Calculated properties

CsCl-type ScRu (under 16 GPa) was studied in TPSS, where its volume equals 14.9 Å³ per atom. As measured, ScRu (Pm-3m) at ambient pressure has a volume of 16.43 Å³/atom (diffraction).
Sr3Ni2O5 (space group Immm) (biaxial ε_∥ = -1.2%, (100) plane) was studied in rigid-ion Morse (force field) (remark: doubtful: it relaxed to a cell whose proportions differ from the given one's by over 8%), where its volume equals 14.3 Å³ per atom.
Within PET-OMAD-S (machine-learned potential), SrSnNbTiO6 (space group F-43m) (biaxial ε_∥ = +0.75%, (001) plane) is found to have a volume of 12.6 Å³ per atom.
BaPbNb2O6 (space group P4mm) (biaxial ε_∥ = +1%, (001) plane) was studied in DFT-PBEsol, where its volume equals 13.6 Å³ per atom.
Within DFT-PBEsol, NaYGe2O6 (space group P4/mmm) (under 4 GPa) is found to have a volume of 10.2 Å³ per atom.
MoAg (space group Cmme) was studied in DFT-PBE, where its volume equals 16.9 Å³ per atom.
LiSbZr2Se6 (space group Pmm2) (under 2 GPa) was studied in DFT-PBEsol, where its volume equals 27.1 Å³ per atom.
ordered Sn0.2Ge0.1Si0.7 (space group R3m) (biaxial ε_∥ = +3%, (0001) plane) was studied in DFT-r2SCAN, where its volume equals 24.2 Å³ per atom.
SnZrO3 (space group R3m) (biaxial ε_∥ = -1%, (0001) plane) was studied in DFT-PBEsol, where its volume equals 14.3 Å³ per atom.
Within SCAN, rhombohedral bismuth is found to have a volume of 35.2 Å³ per atom. In experiments on it, the volume is 35.38 Å³/atom (diffraction).
Within MEAM (force field), L12 trinickel aluminide (uniaxial strain ε = +2.4% along [001]) is found to have a volume of 11.5 Å³ per atom.
Co2Ni5Al7 (space group P2/m) (biaxial ε_∥ = +2.4%, (010) plane) was studied in DFT (LDA), where its volume equals 11.6 Å³ per atom.
CSi2 (space group P3m1) was studied in MACE-MPA-0 (machine-learned potential), where its volume equals 12.7 Å³ per atom.
Within DFT-PBE, PtNi3SiGe3 (space group Pm) (uniaxial strain ε = -2.4% along [001]) is found to have a volume of 14.0 Å³ per atom.
Within DFT-PBEsol, TaHf4C2N3 (space group R-3m) (biaxial ε_∥ = +1.6%, (0001) plane) is found to have a volume of 11.6 Å³ per atom.
AgIn (space group P-6m2) (biaxial ε_∥ = +2%, (11-20) plane) was studied in DFT-PBE, where its volume equals 21.6 Å³ per atom.
Within DFT-PBEsol, VSiC2 (space group P63mc) is found to have a volume of 10.8 Å³ per atom.
TaNbV2O10 (space group Amm2) (biaxial ε_∥ = +1%, (001) plane) was studied in PW91, where its volume equals 16.1 Å³ per atom.
ordered In0.5Ga0.5P (space group P3m1) (biaxial ε_∥ = -0.8%, (0001) plane) was studied in MACE-MPA-0 (machine-learned potential), where its volume equals 23.6 Å³ per atom.
CuAu-ordered AlGaN2 (space group P-4m2) (-2% biaxial strain in the (001) plane) was studied in r2SCAN+D3(BJ), where its volume equals 10.6 Å³ per atom.
SbTe4 (space group P4/mcc) was studied in DFT-PBE, where its volume equals 33.6 Å³ per atom.
Within PBE+U, LiFe2Al3O8 (space group R3m) is found to have a volume of 9.8 Å³ per atom.
ZrV3O8 (space group C2/m) (uniaxial strain ε = -3% along [010]) was studied in PET-OMat-S (machine-learned potential), where its volume equals 10.9 Å³ per atom.
Within DFT-PBEsol, La2BiAlO6 (space group P4/mmm) is found to have a volume of 13.9 Å³ per atom.